{"formula": "magnesium molybdate", "sg": "P2_1/c, #14", "measured": "MgMoO4 (C2/m): volume 13.23 Å³/atom (293 K, diffraction)", "xc": "r2SCAN+rVV10", "volume [Å³ per atom]": 26.6}
{"formula": "Ca1 Cs2 Te2", "sg": "Ibam, #72", "xc": "DFT-LDA", "volume [Å³ per atom]": 45.8}
{"formula": "Cd2HfO4", "sg": "C2/m", "xc": "r2SCAN+rVV10", "volume [Å³ per atom]": 13.2}
{"formula": "Al3 As1 N1 P1", "sg": "Imm2, #44", "case": "under an applied pressure of 10 GPa", "xc": "PET-MAD-S 1.6 (machine-learned potential)", "volume [Å³ per atom]": 15.8}
{"formula": "Ga1 In1 N4 Sc2", "sg": "Cmmm, #65", "case": "biaxially strained by +2.4% in the (100) plane", "xc": "DFT (PBEsol)", "volume [Å³ per atom]": 11.5}
{"formula": "YLu3Sb2Se2", "sg": "Cm", "xc": "r2SCAN meta-GGA", "volume [Å³ per atom]": 25.5}
{"formula": "As1 Cu1 Ge1 S1", "sg": "R3m, #160", "xc": "r2SCAN meta-GGA", "volume [Å³ per atom]": 20.0}
{"formula": "Ba4 I4 S3 Se1", "sg": "C2, #5", "xc": "r2SCAN meta-GGA", "volume [Å³ per atom]": 37.9}
{"formula": "Cu2 In1 O4 Sc1", "sg": "P-3m1, #164", "xc": "DFT (PBEsol)", "volume [Å³ per atom]": 13.1}
{"formula": "YInSSe", "sg": "R3m", "xc": "PET-OMat-S (machine-learned potential)", "volume [Å³ per atom]": 28.0}
{"formula": "Fe1 Pd1 Sc1 Zr1", "sg": "I4/mmm, #139", "xc": "HSEsol", "remark": "doubtful", "volume [Å³ per atom]": 17.3}
{"formula": "Ge1 Li2 Mg1 S2 Se2", "sg": "C2, #5", "xc": "HSE06 hybrid DFT", "volume [Å³ per atom]": 22.6}
{"formula": "Mo1 Ru2 Si1", "sg": "P4/mmm, #123", "xc": "HSE06 hybrid DFT", "volume [Å³ per atom]": 13.2}
{"formula": "Al3 Pt1 Rh1 Ru1", "sg": "Amm2, #38", "xc": "DFT (PBEsol)", "volume [Å³ per atom]": 14.0}
{"formula": "zinc-blende cadmium(II) sulfide", "sg": "F-43m, #216", "measured": "volume 24.81 Å³/atom (diffraction)", "xc": "DFT (PBEsol)", "volume [Å³ per atom]": 24.9}
{"formula": "As1 Ga3 P2", "sg": "P3m1, #156", "case": "biaxially strained by +3% in the (0001) plane", "xc": "PBEsol+D3(BJ)", "volume [Å³ per atom]": 21.8}